Calculated properties

LiAg(OH)2 (C2/m) by hybrid DFT (HSE06) => magnetic moment 0.0 μB per atom
Ti5VCo2 (P4/mmm) by DFT (r2SCAN) => magnetic moment 0.6 μB per atom
hexagonal LiLaAsH (P$\bar{6}$m2) by DFT-PBE => magnetic moment 0.0 μB per atom
V7Al3 (Cm) by DFT (r2SCAN) => magnetic moment 0.0 μB per atom
rhombohedral CsGa$_{19}$Ge$_{17}$Te$_{18}$ (R3m) by r2SCAN+rVV10 => magnetic moment 0.0 μB per atom
orthorhombic Sr$_{2}$ZnSi$_{3}$ (Fmmm) by DFT (r2SCAN) => magnetic moment 0.0 μB per atom
rhombohedral NaMn(CN)$_{3}$ (R$\bar{3}$) by DFT (r2SCAN) (remark: the magnetic order is undecided) => magnetic moment 0.0 μB per atom
rhombohedral Tl$_{2}$Zn$_{2}$Pt$_{3}$S$_{6}$ (R$\bar{3}$m) by r2SCAN+rVV10 => magnetic moment 0.0 μB per atom
cubic AgF$_{2}$ (Pa$\bar{3}$) by DFT-PBE => magnetic moment 0.3 μB per atom
monoclinic LiH$_{5}$TeO$_{6}$ (Pc) by r2SCAN+rVV10 => magnetic moment 0.0 μB per atom
hexagonal ZrBH (P6$_{3}$/mmc) by DFT-PBE => magnetic moment 0.0 μB per atom
orthorhombic MnPtGa (Ima2) by DFT (r2SCAN) => magnetic moment 1.3 μB per atom; vs experiment: MnPtGa (Ni2In type, P63/mmc): saturation moment per atom 0.8767 μB (powder, 4 K, VSM magnetometry)
CsICl2 (R-3m) by HSEsol => magnetic moment 0.0 μB per atom
Fr5Cu4O7(O2) (P1) by DFT (r2SCAN) (remark: the magnetic order is undecided) => magnetic moment 0.1 μB per atom
orthorhombic K$_{2}$CuNbSe$_{4}$ (Fddd) by r2SCAN+rVV10 => magnetic moment 0.0 μB per atom
rhombohedral Mn$_{4}$Co$_{4}$CuSn (R$\bar{3}$m) by DFT-PBE => magnetic moment 1.7 μB per atom